compound, symmetry, system, experiment, theory, remark, result
amorphous Ga-Zn oxide (Ga:Zn = 1:1), -, nearest metal to an H on metal at interstitial H (charge -1), -, LAK ΔSCF on r2SCAN geometries, "not checked against measurements; a learned potential made the glass; without the cell's charged background, about 0.2 eV higher per unit of positive charge; some sites include a lasting rearrangement of the glass; most sites probably have a lower form", "mean shift in Ga 2p core-electron binding energy (ΔCEBE) across 9 sites where the atom is gallium, measured from that element's average in the defect-free film -0.25 eV; Ga 2p CLS (min. of 9 Ga sites, site BE minus average Ga BE in the defect-free film) -0.45 eV; Ga 2p binding energy minus its mean over Ga atoms in the defect-free film, highest of 9 sites where the atom in question is Ga 0.17 eV"
a Ge dangling bond (backed by two Si and one Ge) near the interface of SiO2 on relaxed Si0.5Ge0.5(001), -, "0.5 Å into the Si0.5Ge0.5 from interface 2, total charge 0, reaction: Ge-H → bare Ge + H on a nearby anion", -, r2SCAN + transition-state theory with a kT/h prefactor, one path at one site in one model; the same calculation in HSE06 missed its lab check, log₁₀ of the forward reaction rate (s⁻¹) including zero-point energy at 125 °C -10.7; log₁₀ of the forward reaction rate (s⁻¹) including zero-point energy at 400 °C -0.8
"NH2 adsorbed on fluorinated bixbyite In2O3(111), with 3.4 bridging F per nm²", -, "coverage 0.56 per nm², intact", -, ωB97M-V//r2SCAN+rVV10, not checked against measurements, "energy of adsorption, negative when adsorption is favorable -1.05 eV"
gaseous MoOCl(NEt2), -, name: chloro(diethylamido)oxomolybdenum, -, binary-encounter-Bethe (BEB) theory on G0W0 levels//ωB97X-D3(BJ), not checked against measurements; a ground state's spin is unsure, "σ_ion (total, electron impact, 50 eV) 22.8 Å²; σ_ion (total, electron impact, 70 eV) 24.1 Å²; σ_ion (total, electron impact, 100 eV) 23.5 Å²; σ_ion (total, electron impact, 200 eV) 18.8 Å²; σ_ion (total, electron impact, 500 eV) 11.1 Å²; σ_ion (total, electron impact, 1000 eV) 6.72 Å²"
pristine Al(100) after an uptake of 3.1 O atoms nm⁻², -, "recoil ejection of O from the surface, momentum imparted along the outward normal to the topmost atom, O, held to the surface by 3 O-Al bonds, 1.27 nm² surface cell at 0 K", -, r2SCAN, this method missed its lab check on differences between elements' cohesive energies, energy to remove a neutral O atom to infinity without relaxation 7.97 eV
clean Cu(111), -, "Cu atom (in C10H14CuO4; bonded to 2 O and C, and to 3 Cu of the surface) of the adsorbed product of the step Cu(acac)2 → Cu(acac)* + acac*, adsorbate coverage of 1.14 per nm²", -, PBEsol ΔSCF on r2SCAN+rVV10 geometries, not checked against measurements; the product may have lower forms; less sure for a transition metal in a compound, "core-level Cu 2p3/2 binding-energy shift (relative to Cu bonded to 2 O and 2 C in gaseous Cu(hfac)(vtms), after adding the adsorbate-free surface's work function) -2.89 eV"
the reaction BH2OC(CH3)(CHC(CH3)(O))* → BHOC(CH3)(CHC(CH3)(O))* + H* on Rh(100), -, -, -, RPBE//rev-vdW-DF2, -, energy of the activated complex relative to the reactant in the gas phase 0.19 eV
alpha-TeO2, P41212, "P on O's site, in the growth that favours it most, with chemical potentials relative to the elements of -4.32 eV for P and -1.58 eV for O", -, r2SCAN with HSE06 band edges, not checked against measurements, defect formation energy at the valence band maximum (q = +3) -1.19 eV; defect formation energy at the valence band maximum (q = +2) 1.05 eV; defect formation energy at the valence band maximum (q = +1) 2.84 eV; defect formation energy at the valence band maximum (q = 0) 6.21 eV; formation energy for EF in the middle of the band gap 4.92 eV
amorphous Ga-Zn oxide (Ga:Zn = 1:2), -, "Zn atom (with a share of the trapped electrons; neighbours O at 1.93, 1.98 and 1.99 Å; nearest metal Ga at 2.47 Å; 1.51 Å from the defect) at an O vacancy (charge 0; the missing O was bonded to 1 Ga and 2 Zn; nearest metals Ga at 1.5 Å, Zn at 1.5 Å, Zn at 2.1 Å, Ga at 3.2 Å and Zn at 3.4 Å)", -, r2SCAN, such values missed their lab check; a learned potential made the glass, ⁶⁷Zn quadrupole coupling constant (C_Q) 9.7 MHz; electric-field-gradient (EFG) asymmetry η 0.13
wurtzite GaN, -, "substitutional Ca on the Ga site, charge 0, spin 1/2, about Cs symmetry, nucleus: Ga with 4 N at 1.94 to 1.96 Å, 3.4 Å from the atom with the most spin, mean of 2 alike", -, HSE06, -, net spin within the atom's Voronoi cell -0.002 electrons; l = 1 component of the spin population in the atom's PAW sphere -0.001 electrons
all-amorphous HfO2-on-InGaZnO4 stack, -, "O atom (bonded to 1 H at 0.96 Å, 1 In at 2.23 Å and 2 Hf at 2.42 to 2.43 Å; bonded to the added H; 0.6 Å into the amorphous InGaZnO4 from the interface) at interstitial H (charge +1; 1.0 Å into the amorphous InGaZnO4 from the interface) in a stack", -, HSE06 ΔSCF, atoms' shifts narrowly missed their lab check; one small model of the interface, O 1s core-level shift relative to the same atom in the defect-free structure 2.46 eV
reaction Cu(P(CH3)3)(acac)* → Cu(CH3C(O)CHC(CH2)O)(P(CH3)3)* + H* on Al/Cu-terminated θ-CuAl2(101), -, acac: acetylacetonate, -, RPBE//rev-vdW-DF2, this method puts whole depositions too far uphill, reaction energy with each species adsorbed separately 0.21 eV
bare Si(001) slab with the (2×1) reconstruction, -, "band of the Si-Ge stretch of GeH2 bonded to C and Si (mixed with the motion of the slab's own bonds; rock of GeH2 bonded to C and Si; one mode per cell) at the reacting site after the step GeH3CH3(g) → GeH2CH3* + H* (at the two atoms of one dimer (bare Si and bare Si)), simulation cell of 2.4 nm²", -, rev-vdW-DF2, "not checked against measurements; the product may have lower forms; less sure, as it couples to atoms that were held", surface-normal component of the infrared intensity per cell 0.1 km/mol
TiZrPb2O6, "R3m, rhombohedral", substitutional Co on the Ti site, -, r2SCAN, -, "number of unpaired electrons per defect of charge +4 3; number of unpaired electrons per defect of charge +1 2; number of unpaired electrons per defect of charge 0 1; number of unpaired electrons per defect of charge -1 0.0; number of unpaired electrons per defect of charge -2 3; on-site magnetic moment of Co in the +4 charge state, integrated over the PAW sphere 1.18 Bohr magnetons"
Pt, Fm-3m, "(100) surface, unreconstructed", Pt (Fm-3m): mean surface energy = 2.49 J/m² (by extrapolating the liquid's surface tension to 0 K), r2SCAN+rVV10 on rescaled PBEsol geometries, not checked against measurements, surface energy per unit area 2.41 J/m2
the reaction Ni(tmeda)Cl2* → Ni(CH3N(CH3)CH2CHN(CH3)CH3)Cl2* + H* on Al-terminated NiAl(100), -, tmeda: tetramethylethylenediamine, -, RPBE//rev-vdW-DF2, "this method puts whole depositions too far uphill; may be bound too weakly, as this method favours another spin", reaction energy with each species adsorbed separately -0.16 eV
monoclinic Ga2O3, -, "complex of the H interstitial and substitutional Ti on the Ga site, charge +1, at a 6-fold site of Ga, C1 symmetry, local vibrational mode: the 2nd highest of 2, a bend or wag of H across its bond to O", -, PBEsol at r2SCAN's lattice, -, ω_harm 1157 cm-1
4H-SiC, "P63mc, hexagonal", "substitutional Ga on the C site, 4H, 1×10²⁰ cm⁻³ neutral defects on hexagonal carbon sites, each with 1 unpaired electron, isotropic average", -, HSE06 (partly with r2SCAN force constants) + T-matrix and Boltzmann transport, "the same calculation in r2SCAN missed its lab check; leaves out scattering by the defect's spin or reorientation; rough, as its electronic state depends on the k-points", suppression of the phonon thermal conductivity at room temperature 74 %; 300 K thermal resistivity rise due to defects 6.2 m K/kW
a-In–Ga–Zn–O with cation ratio In:Ga:Zn = 1:3:2, -, "In atom (with a share of the trapped electrons; neighbours O at 2.16, 2.25, 2.27 and 2.28 Å; nearest metal Zn at 2.72 Å; 1.8 Å from the defect) at an O vacancy (charge 0; the missing O was bonded to 2 In and 2 Zn; nearest metals Zn at 1.4 Å, In at 1.8 Å, Zn at 2.3 Å, In at 3.1 Å and Zn at 3.2 Å)", -, r2SCAN, not checked against measurements; a learned potential made the glass; with the core hole its sign may differ, initial-state In 1s core-level binding energy shift relative to the In average in the defect-free film 0.28 eV; change in the atom's initial-state In 1s binding energy on introducing the defect 0.13 eV
cubic BAs, "F-43m, cubic", "substitutional Ti on the B site, overall spin moment 1 μB when the defect charge is 0, 2 μB when it is -1", -, HISS, such values missed their lab check, "vertical photoluminescence energy for electron capture at charge 0 0.58 eV; Franck-Condon photoionization energy for electron release from charge -1 0.64 eV; Eem for hole capture at q = -1 (vertical, if radiative) 1.51 eV; vertical optical ionization energy, hole to the valence band, initial charge state 0 1.57 eV"
an intermediate of the gas-phase silylation Rh(hfac)(CO)2 + SiHCl3 → Rh(SiCl3)(CO)2 + Hhfac, -, "singlet, whose only reacting bonds are the old Rh-O and the new Rh-Si; Hhfac: hexafluoroacetylacetone (enol), hfac: hexafluoroacetylacetonate", -, ωB97X-D3(BJ), -, Rh-O bond length (bond that breaks during the reaction) 2.05 Å; Rh-O Mayer bond order (bond broken by the reaction) 0.70; H-Si bond length (bond that breaks during the reaction) 2.49 Å; H-Si Mayer bond order (bond broken by the reaction) 0.06; Rh-Si internuclear distance for the bond formed in going from reactants to products 2.29 Å; Rh-Si Mayer bond order (bond formed by the reaction) 0.96
perovskite SrTiO3 with 1 Sr replaced by Nd and 1 Ti by Al in a supercell of 8 formula units, -, "single stress-free SQS, space group P1, pseudocubic axes a ≤ b ≤ c, single-domain response at 0 K and constant strain", -, PBEsol, "the same calculation in r2SCAN+rVV10 missed its lab check; the cell is polar, so this may be a frozen ferroelectric's response; omits the quantum motion that keeps real SrTiO3 non-polar", "dielectric constant along a between fields of ±1 MV/cm 149; P(1 MV/cm) − P(0) along a in the stiffer sense 11.73 μC/cm²; energy storage density (ESD) at 1 MV/cm in the stiffer of the ±a directions 4.72 J/cm³; induced polarization P_ind (1 MV/cm, E ∥ a, softer sense) 14.52 μC/cm²; energy storage density at 1 MV/cm along the a axis, in the softer sense 5.12 J/cm³"
a-In–Ga–Zn–O with cation ratio In:Ga:Zn = 2:1:3, -, "Zn atom (bonded to 4 O; 2.47 Å from the defect) at interstitial H (charge -1; as a hydroxyl; nearest metals Zn at 2.5 Å, In at 2.7 Å, Zn at 2.7 Å, Zn at 2.8 Å and In at 3.1 Å)", -, r2SCAN, "such values missed their lab check; a learned potential made the glass; metals trap two of the electrons, and in HSE06 such forms are almost never as stable as charge +1; includes a lasting rearrangement of the glass", ⁶⁷Zn quadrupole coupling constant (C_Q) -30.6 MHz; electric-field-gradient (EFG) asymmetry η 0.70
"polar orthorhombic (Pca2_1) ZrO2, Ca on 3.12% of cation sites, compensating O vacancies on 1.56% of O sites, uncompensated O vacancies on 3.12% of O sites", -, "unstressed, a single quasi-random Zr31CaO61 supercell, uniform P reversal in which polar and spacer layers trade places", -, r2SCAN+rVV10, an electronic state is unsure, volume per cation site (TS) 34.00 Å^3; calculated E_gap (at the transition state) 1.30 eV
amorphous In-Ga-Zn oxide (In:Ga:Zn = 1:4:1), -, "In atom (with a share of the trapped electrons; neighbours O at 2.14, 2.21 and 2.22 Å; nearest metal In at 2.86 Å; 5.94 Å from the defect) at interstitial H (charge -1; as a hydroxyl; nearest metals Ga at 2.4 Å, Ga at 2.5 Å, Ga at 2.6 Å, Ga at 3.0 Å and In at 3.1 Å)", -, r2SCAN, "a learned potential made the glass; metals trap two of the electrons, and in HSE06 such forms are almost never as stable as charge +1", Δns in the atomic sphere relative to the same atom without the defect 0.21
"hydroxylated α-Al2O3(0001), with 15.3 bridging OH per nm²", -, "Zr atom (bonded to 4 O, and to 3 O of the surface) of intact adsorbed Zr(OMe)4, coverage 0.73 per nm²", -, r2SCAN on r2SCAN+rVV10 geometries, -, "Zr Bader charge (ground state) 2.66 e; Q_Bader of Zr (final state, incl. core-hole charge) 2.70 e; core-hole-induced increase in the adsorbate's Bader electron count (overestimates CT) 0.25"
zinc-blende GaP, F-43m, "N on P's site next to interstitial H, charge +1, C3v symmetry, local vibrational mode: the 3rd highest of 4, 2-fold degenerate", -, PBEsol at r2SCAN's lattice, -, "harmonic mode frequency ω (64-site supercell, Brillouin zone sampled at one point) 445 cm-1"
gaseous HfCl3(NC4H8), -, name: trichloro(pyrrolidino)hafnium, -, binary-encounter-Bethe (BEB) theory on G0W0 levels//ωB97X-D3(BJ), not checked against measurements, "σ_ion (total, electron impact, 70 eV) 27.2 Å²; σ_ion (total, electron impact, 100 eV) 26.2 Å²; σ_ion (total, electron impact, 200 eV) 20.5 Å²; σ_ion (total, electron impact, 500 eV) 11.9 Å²; σ_ion (total, electron impact, 1000 eV) 7.18 Å²"
trimethylsilylated α-cristobalite SiO2(101) with 2.4 OSiMe3 and 2.4 OH per nm², -, "etch step (*O)Si(CH3)3 + HF(g) + HF(g) → (*O)SiF(CH3)2 + CH4(g) + HF(g) (HF replacing CH3, with a second HF as the proton's relay), cell area 1.63 nm²", -, transition-state theory on RPBE//r2SCAN+rVV10, r2SCAN+rVV10 missed its lab check on barriers; a higher saddle may lie on the way, "log10 k_ads→TS (s⁻¹) at 25 °C, adsorbed state as reactant -17.7; log10 k_ads→TS (s⁻¹) at 250 °C, adsorbed state as reactant -4.7; log10 k_ads→TS (s⁻¹) at 600 °C, adsorbed state as reactant 2.3"
amorphous Ga-Zn-O with Ga:Zn = 2:1, -, "Ga atom (bonded to 4 O; 3.67 Å from the defect) at interstitial H (charge -1; as H on metal; nearest metals Ga at 1.6 Å, Ga at 2.7 Å, Zn at 2.8 Å, Zn at 3.0 Å and Ga at 3.0 Å)", -, HSE06 on r2SCAN geometries, such values missed their lab check; a learned potential made the glass; usually not the lowest form at this charge; includes a lasting rearrangement of the glass, C_Q(⁷¹Ga) -16.2 MHz
"amorphous Si2N2O with 1.7 × 10¹⁴ NH2/cm², 3.4 × 10¹⁴ OH/cm² and 3.4 × 10¹⁴ NH/cm²", -, "etch step (*N)(*O)2SiF + HF(g) + NH3(g) → (*N)(*O)SiF2 + *OH + NH3(g) (HF breaking the Si-O back bond, with NH3 as the proton's relay), Si centre, starting bond lengths Si–F 1.59 Å, Si–O 1.62 Å, Si–O 1.62 Å, Si–N 1.70 Å, 1.62 Å bond cleaved, surface area per cell 1.18 nm²", -, rev-vdW-DF2//r2SCAN+rVV10, "not checked against measurements; a proton is already shared or passed in the adsorbed state; one patch of a glass that a learned potential made; one site of one small amorphous model; the surface is metastable, as it has a lower form", ΔE_ads of the co-adsorbed reactant pair (negative if favorable) -1.66 eV
HF-assisted oxidation by H2O2 in water of the Ge-Si bond in a GeH(OH)2-SiH3 cluster representing SiGe, -, "nonconcerted oxidation, 3 additional explicit H₂O, 1 M preformed etchant complex", -, ωB97M-V/SMD//B3LYP-D4, this method missed its lab check, "electronic energy of the fourth intermediate relative to the separated reactants (with the bond broken and nothing in its place) -55.5 kJ/mol; electronic energy of the fifth transition state relative to the separated reactants (Ge-O forms, O-O breaks and 3 H transfers) 22.2 kJ/mol; ΔE_elec of the product complex vs. separated reactants -506.0 kJ/mol"